Simulation summary

NbIr3Si4 (R3) / HSE06 / density of states within about 0.2 eV of the Fermi level 0.143 states/eV per atom / shear modulus (Hill average) 79.89 GPa / Young's modulus (Hill average) 207.1 GPa / elastic constant C11 300.9 GPa / elastic constant C12 108.7 GPa / elastic constant C13 113.7 GPa
rock-salt CaTe (Fm-3m), at 1.5 GPa / PBEsol / mean electronic relative permittivity 7.027 / long-wavelength refractive index (mean over directions) 2.651 / birefringence (extraordinary less ordinary index) 0.000
Mg2H2O3 (P-3m1), under uniaxial strain of -3% in the [11-20] direction / r²SCAN+D3(BJ) / volume 8.2 Å³ per atom
Sr4GeTeI2 (P2/m) / PBEsol / bulk modulus 23 GPa
ordered In0.25Al0.75P0.75As0.25 (Pmm2) / rMGGAC (remark: doubtful: the run may have ended in a false, metastable or unconverged electronic or spin state) / computed band gap 2.05 eV
Ga3AlN2Sb2 (Cmm2) / HSE06 / density of states within about 0.2 eV of the Fermi level 0.195 states/eV per atom
GeAs2 (Pa-3) / rSCAN / computed band gap 0.00 eV [experiment: GeAs2 (Pbam): band gap = 1.06 eV]
ordered Cd0.25Zn0.75Se0.25Te0.75 (Amm2) / PET-MAD-S 1.6 (machine-learned potential) / shear modulus (Hill average) 20.90 GPa / Young's modulus (Hill average) 54.43 GPa / Poisson's ratio (Hill average) 0.302 / longitudinal speed of sound in a polycrystal 3.634 km/s / transverse speed of sound in a polycrystal 1.935 km/s / elastic Debye temperature 210.3 K
cubic RuTe2, pressurized to 3 GPa / r2SCAN / bulk modulus 136 GPa
ordered TaAs0.5P0.5 (Imm2) / PBEsol / bulk modulus 204 GPa
RuRh (P-6m2) / RPA@r²SCAN / formation energy 0.01 eV per atom
ordered RbNa0.5Li0.5Te (P-4m2) / GW (G₀W₀@HSE06) / computed band gap 3.94 eV
Lu3Ag2Al (P-3m1) / PBEsol / bulk modulus 81 GPa
FeCoAl2 (Fm-3m) / r2SCAN / lattice constant a 5.661 Å / density 6.176 g/cm³ / mean distance to the nearest neighbour 2.451 Å / shortest distance from Fe to its first shell of neighbours 2.451 Å / longest distance from Fe to its first shell of neighbours 2.451 Å
LiNbIrIn (F-43m) / vdW-DF3-opt1 / computed smallest direct gap 1.050 eV
Ti2B (R3m) / MS-B86bl / density of states within about 0.2 eV of the Fermi level 0.682 states/eV per atom
La3Fe6Si2Ge (C2/m) / PBEsol (remark: doubtful: it relaxed to a cell whose proportions differ from the given one's by over 8%) / bulk modulus 109 GPa
Pb4Te2BrCl3 (Cm) / MS-B86bl (remark: doubtful: it includes the strain energy of another functional's geometry) / formation energy -0.70 eV per atom
TaNbCo3Ag (R3m) / LDA / formation energy 0.08 eV per atom
ZrNbGa2Sb2 (P4mm) / r2SCAN / density of states within about 0.2 eV of the Fermi level 0.576 states/eV per atom
HfTiMnNi (P4mm) / r2SCAN / volume 14.4 Å³ per atom
Cd3SnTe4 (I-42m), constrained to the Zn3SnTe4 lattice / r²SCAN+SOC / computed smallest direct gap 1.292 eV
t-HfO2, under uniaxial strain of +3% in the [001] direction / MACE-MPA-0 (machine-learned potential) / energy relative to the unstrained cell 7.167 meV/atom / uniaxial stress, positive in tension 6.420 GPa
PtHgF6 (R-3) / r2SCAN / mean electron effective mass 1.90 electron masses
GaBP2 (P3m1), +2.4% biaxial strain in (10-10), no Poisson relaxation / PET-OMAD-S (machine-learned potential) / energy relative to the unstrained cell 14.88 meV/atom / mean in-plane stress, positive in tension 6.059 GPa
antifluorite Rb2Te (Fm-3m) / PET-MAD-S 1.6 (machine-learned potential) / mean lattice thermal conductivity at 300 K 1.948 W/(m K) / mean lattice thermal conductivity at 300 K with a single isotope of each element 1.961 W/(m K)
NbPd4 (I4/m) / HSE06 / volume 15.2 Å³ per atom
Ag2WS4 (I-42m), constrained to the Ag2WSe4 lattice / rVV10 / lowest optical phonon at the zone centre (negative if imaginary) 40.14 cm⁻¹
ordered LiIn0.5Ga0.5Se2 (I-4) / B3LYP / computed smallest direct gap 2.969 eV
Sr2AlFeO6 (Fm-3m) / PBEsol (remark: not the ground state) / density of states within about 0.4 eV of the Fermi level 0.215 states/eV per atom / spin polarisation near the Fermi level -60.77 % / shear modulus (Hill average) 107.8 GPa / Young's modulus (Hill average) 269.6 GPa / highest zone-centre vibration of the computed cell 765.4 cm⁻¹ / largest spin moment on one atom 2.135 μB
SrPb4Se2S3 (Immm) / r2SCAN / mean electronic relative permittivity 11.30 / long-wavelength refractive index (mean over directions) 3.362
YGaAlN3 (P63mc) / HSE06+BSE / refractive index at 589 nm with excitons 2.563